First-principles data

Q: What does PET-OMAD-S (machine-learned potential) give for Se (space group Pmc21) (at 4.5 GPa) (remark: doubtful)?
A: The H − H(C2/m) is 3.92 meV per atom.

Task: estimate the MACE-MPA-0 (machine-learned potential) result for rhombohedral Mn₂NF (space group R3̄m) (remark: not the ground state).
Answer: lowest zone-centre optic mode frequency (negative when imaginary) -131.4 1/cm

Task: estimate the Tersoff (force field) result for monoclinic SiGe (space group Cm).
Answer: cell volume per atom 21.3 Å3/atom

Q: What does CHGNet 0.3.0 (machine-learned potential) give for orthorhombic HfZr₂SnO₈ (space group Amm2) ((010) plane strained biaxially by +1%)?
A: The strain energy E_s is 1.263 meV per atom and the average in-plane normal stress (+ tensile, − compressive) is 1.747 GPa.

Q: What does PET-OMat-S (machine-learned potential) give for cubic MnCo (space group Pm3̄m)?
A: The longitudinal sound velocity v_l (polycrystalline) is 6.008 km/s, the shear sound speed (polycrystalline) is 3.435 km/s and the elastic-constant Debye temperature T_D is 502.2 K.

Q: What does GGA-PBE give for tetragonal TiTaO₄ (space group I4̄m2) (uniaxial strain ε = +3% along [100])?
A: The net magnetic moment μ is 0.12 μ_B/atom.

Q: What does GGA-PBE give for a two-dimensional (2D) nanosheet of BiSbS₃ (remark: doubtful)?
A: The ionization potential (IP) is 6.19 eV.

Q: What does GGA-PBE give for rhombohedral ZnSiPAs (space group R3m)?
A: The cell volume per atom is 21.0 Å3/atom.

Task: estimate the HSE06@PBE result for WSSe (space group P-6m2) (P-6m2 order with 30% unlike pairs).
Answer: theoretical band-gap energy 1.30 eV
When WSSe (P3m1) is measured, the optical gap is 1.89 eV (film, 1 layer, 4 K, reflectance contrast and photoluminescence).

Q: What does LDA give for tetragonal HfGeSi₂O₈ (space group I4̄m2)?
A: The theoretical lowest direct band-gap energy E_dir is 1.172 eV.

Q: What does GGA-PBEsol give for monoclinic ZrTaSe₂Te₂ (space group P2/m)?
A: The theoretical band-gap energy is 0.00 eV.

Task: estimate the GGA-PBEsol result for orthorhombic MnAl₆.
Answer: cell volume per atom 15.1 Å3/atom